DFT results

Calculations on ScPd5 (F-43m) with rSCAN yield a calculated band gap of 0.00 eV.
Experiment gives Cu2O (Pn-3m) a band gap of 2.17 eV (0 K). With HSE03, we obtain for cuprite (red copper oxide) a calculated band gap of 1.94 eV.
Calculations on orthorhombic RuCuAl₄ (#65) with DFT-r2SCAN yield a calculated band gap of 0.00 eV.
Experimentally, LiCoPO4 (Pnma) has an optical gap of 4.6 eV (powder, main absorption edge in diffuse reflectance). Calculations on tetragonal lithium cobalt(II) phosphate (#82) with DFT-HSE06 yield a calculated band gap of 5.11 eV.
With DFT-PBEsol, we obtain for orthorhombic TiNb₂CN₂ (#44) a calculated band gap of 0.00 eV.
As measured, unstrained HfSe2 (P-3m1) has a band gap of 1.31 eV (20 K, transmittance and thermoreflectance). With vdW-DF2, we obtain for 1T-hafnium(IV) selenide (#164) (+1% biaxial strain in the (0001) plane) a calculated band gap of 0.78 eV.
Calculations on a sheet of hafnium(IV) telluride with DFT-PBE yield a calculated band gap of 0.00 eV.
With GW (G0W0 from LDA), we obtain for tetragonal ScInN₂ (#123) a calculated band gap of 1.38 eV.